First-principles data

| formula | symmetry | system | expt. | theory | remark | result |
|---|---|---|---|---|---|---|
| Ta₃Ge₂Si₄ | C2 | (0 0 1) surface plane, film thickness 6.7 Å | - | PBE | - | specific surface energy 1.98 J/m2 |
| MgCdSe2 | P3m1 | Sb substituting for Cd, 1 in 9 | - | LDA | doubtful: the moment doesn't fit the electron count, so bands are partly filled on this k-mesh | net spin magnetic moment per cell 0.750 μB; largest local magnetic moment (spin contribution) 0.384 μB |
| Tl₂CdGeTe₄ | I-42m | - | - | PBEsol | - | theoretical band gap 0.00 eV |
| MgAlB₄ | Immm | (1 0 0) surface plane, film thickness 7.6 Å | - | PET-OMat-S (machine-learned potential) | - | specific surface energy 2.42 J/m2 |
| Sc₄AlInN₆ | C2/m | - | - | PET-OMAD-S+D3(BJ) (machine-learned potential) | - | bulk elastic modulus 209 GPa |
| ZnBi | Pbca | (010) surface, 8.1 Å film | - | MACE-MPA-0 (machine-learned potential) | - | specific surface energy 0.14 J/m2 |
| MgCdZnO₃ | P3m1 | neutral Cd vacancy, 24-atom host supercell, chemical potentials taken from the elemental phases | - | PBEsol | - | defect formation energy 3.63 eV |
| Bi2SSe2 | R-3m | sheet, 1 layer | - | PBE+D3 | - | cleavage energy Ecl 0.37 J/m2 |
| Ni₅PtSi₃ | Amm2 | - | - | PBEsol | - | theoretical band gap 0.00 eV |
| Ni₃In₂Sb₂ | C2/m | - | - | PBEsol | - | electronic DOS in a window of about ±0.2 eV centered on the Fermi energy 0.420 states/eV per atom |
| Si₂CGe | P3m1 | P-on-Ge substitution, 1 of 9 replaced | - | LDA | doubtful: it includes the strain energy of another functional's geometry | substitution energy E_sub -0.73 eV |
| alpha-iron | - | (1 1 1) surface plane, film thickness 4.0 Å | - | PBEsol | - | geometric slab thickness excluding atomic radii 3.041 angstrom |
| orthorhombic magnesium germanium nitride | Pna2₁ | - | MgGeN2 (Pna21): band gap = 4.28 eV (film, optical transmittance) | HSE03 | - | theoretical direct band gap 3.879 eV |
| Ni₃Fe | I4/mmm | - | Ni3Fe (Pm-3m): ordered moment = 2.97 μB (for Fe, neutron diffraction) | PBE | - | electronic DOS in a window of about ±0.4 eV centered on the Fermi energy 1.006 states/eV per atom; DOS spin polarization near EF -55.39 %; largest local magnetic moment (spin contribution) 2.816 μB |
| MgGeCS | Pmm2 | neutral Ge vacancy, 32-atom cell | - | r2SCAN | - | theoretical largest energy gap near the Fermi level 0.317 eV; theoretical occupied-unoccupied gap 0.276 eV |
| ordered Sn₀.₅Ge₀.₅I₂ | P2/m | - | - | LDA | - | bulk elastic modulus 18 GPa |
| NaMg₄LaBi₄ | P2/m | Te-on-Bi substitution (next to 2 La, 4 Mg and 1 Na), doped with 25% tellurium | - | PBEsol | - | a 7.450 angstrom; lattice constant b 4.799 angstrom; lattice parameter c 8.334 angstrom; mean distance between the dopant and its 7 nearest neighbours 3.121 angstrom; change in cell volume per atom -0.891 % |
| CuZnSe₂ | R3m | (11-20) surface plane, film thickness 3.9 Å | - | PBEsol | - | mean nearest-neighbour (NN) spacing 2.306 angstrom; geometric slab thickness excluding atomic radii 2.603 angstrom; shortest interatomic contact 2.277 angstrom |
| VFeCoGe | F-43m | - | - | PBE | doubtful: the average over energy may be far from the value at the Fermi level itself, and can even change the other way | DOS spin polarization near EF 53.96 % |
| 3R-tungsten disulfide | - | 2D sheet, 2-layer | - | r²SCAN+D3(BJ) | doubtful | conduction band minimum below the vacuum level 3.96 eV |
| TaNb₃As₆P₂ | Cm | - | - | MACE-MPA-0 (machine-learned potential) | - | bulk elastic modulus 150 GPa |
| gallium phosphide (GaP) | - | (1 1 0) surface plane, film thickness 17.3 Å | electron affinity = 3.45 eV (single crystal, (110) face, cleaved surface, approximate preliminary value, photoemission) | PBEsol | - | conduction band minimum below the vacuum level 4.33 eV |
| RuCoAl₂ | P4/mmm | neutral antisite Al on the Ru sublattice, 32-atom host supercell, chemical potentials taken from the elemental phases | - | PBEsol | - | defect formation energy 0.55 eV |
| hexagonal rhenium diboride | - | neutral interstitial O atom, 24-atom cell, Re-rich growth conditions | - | MACE-MPA-0 (machine-learned potential) | - | defect formation energy 3.53 eV |
| CdAsSe₃ | R-3 | - | - | rVV10 | - | second-order elastic constant C44 9.09 GPa; frequency of the highest optical mode at Γ in the computed cell 265.2 1/cm; Voigt-Reuss-Hill Poisson ratio ν_VRH 0.300 |
| LiSbSe₂ | Cm | (0 1 0) surface plane, film thickness 5.6 Å | - | LDA | - | conduction band minimum below the vacuum level 4.64 eV |
| WC-type NbN | P-6m2 | (11-20) surface, 7.3 Å film | - | PBEsol | - | specific surface energy 3.21 J/m2 |
| GeSi15 | Amm2 | In substituting for Si (site 4 of 8), 1 in 30 | - | r2SCAN | doubtful | net spin magnetic moment per cell 0.169 μB; largest local magnetic moment (spin contribution) 0.026 μB |
| Hf₂Zr₂N₃ | R3m | Bi-on-Hf substitution (6-fold site), 1 of 8 replaced | - | PBEsol | doubtful: the average over energy may be far from the value at the Fermi level itself, and can even change the other way | electronic DOS in a window of about ±0.4 eV centered on the Fermi energy 0.438 states/eV per atom |
| Mg2AsI | R3m | - | - | PBE | doubtful: it includes the strain energy of another functional's geometry | ΔEf -0.65 eV atom⁻¹ |
| Si₈C₇Ge | Pm | B-on-Si substitution (site 1 of 8), 1 of 16 replaced | - | r2SCAN | - | substitution energy E_sub 0.75 eV |
| ordered AlP₀.₅As₀.₅ | Pmn2₁ | neutral antisite As on the P sublattice, 32-atom host supercell, chemical potentials taken from the elemental phases | - | r2SCAN | doubtful: it includes the strain energy of another functional's geometry | defect formation energy 0.25 eV |